Calculated properties

Q: What does EAM (force field) give for Fe$_5$Ni$_2$ in C2/m, No. 12 (+1.2% (001) biaxial strain)?
A: The energy relative to the unstrained cell is 3.232 meV/atom and the mean in-plane stress, positive in tension is 3.706 GPa.

Q: What does PBEsol give for WMoN$_2$ in P-3m1, No. 164 (cell parameters taken from TaMoN$_2$)?
A: The density of states within about 0.2 eV of the Fermi level is 0.454 states/eV per atom and the mean Fermi velocity is 7.140 10⁵ m/s.

Experiment gives unstrained RbCl (rock salt, Fm-3m) a band gap of 8.5 eV (mostly low-temperature values).
Q: What does PBEsol give for rubidium chloride in Fm-3m, No. 225 (cell parameters taken from CsCl)?
A: The calculated smallest direct gap is 4.475 eV.

Q: What does RPBE give for Y$_2$CdSe$_4$ in Fd-3m, No. 227 (at 1.5 gigapascals)?
A: The electron effective mass is 0.17 m_e.

Measurements on unstrained Ba2H3NO6 (P-62m) find a volume of 13.09 Å³/atom (150 K, diffraction).
Q: What does PBEsol give for Ba2H3NO6 in P-62m (+2% uniaxial strain along [0001])?
A: The volume is 13.0 Å³/atom.

Task: estimate the PET-MAD-S 1.6 (machine-learned potential) result for HfZr$_2$TiN$_4$ in Pmm2, No. 25 ([100] axis strained by +1.5%, remaining dimensions unchanged).
Answer: energy relative to the unstrained cell 2.996 meV/atom and uniaxial stress, positive in tension 5.515 GPa

Task: estimate the PBE result for HfZrN2 in P4/mmm.
Answer: elastic constant C13 103.1 GPa, elastic constant C33 570.3 GPa, elastic constant C44 118.2 GPa, Poisson's ratio (Hill average) 0.249, longitudinal speed of sound in a polycrystal 6.725 km/s and transverse speed of sound in a polycrystal 3.886 km/s

Task: estimate the PBE result for FeI$_3$O$_9$ in P6$_3$, No. 173 (+2.4% strain applied along the [0001] axis) (remark: not the ground state).
Answer: volume 15.9 Å³/atom

Q: What does MS2 give for Li$_3$Hg in Fm-3m, No. 225?
A: The lowest optical phonon at the zone centre (negative if imaginary) is 175.3 cm⁻¹.

Task: estimate the LDA result for Fe$_3$Co$_2$Pd$_2$ in R3m, No. 160.
Answer: formation energy 0.14 eV/atom

Q: What does PBEsol give for TaNbSi2 in R-3m (at 5 GPa)?
A: The lattice constant a is 3.574 Å, the lattice constant c is 17.49 Å, the density is 8.498 g/cm³, the mean distance to the nearest neighbour is 2.526 Å, the shortest distance from Si to its first shell of neighbours is 2.526 Å and the longest distance from Si to its first shell of neighbours is 2.526 Å.

Q: What does PBEsol give for Ru7Co in P4/mmm (+1.6% uniaxial strain along [001])?
A: The mean transverse strain is -0.474 %.

Q: What does BLYP+SOC give for HfWN$_2$ in P-6m2, No. 187 (remark: doubtful: it includes the strain energy of another functional's geometry)?
A: The formation energy is -0.79 eV/atom.

Q: What does PBE give for Ruddlesden-Popper Sr$_3$Mo$_2$O$_7$ in I4/mmm, No. 139 (+1% (001) biaxial strain)?
A: The strain normal to the (001) plane is -0.754 %.

Q: What does PW91 give for a two-dimensional crystal of iron(II) iodide (biaxially strained in plane by -2.4%)?
A: The magnetic moment is 1.33 μB/atom.

Q: What does LDA give for Mn$_2$CO in R-3m, No. 166?
A: The density of states within about 0.2 eV of the Fermi level is 0.517 states/eV per atom, the mean Fermi velocity is 3.232 10⁵ m/s, the spin polarisation near the Fermi level is 1.73 % and the largest spin moment on one atom is 2.479 μB.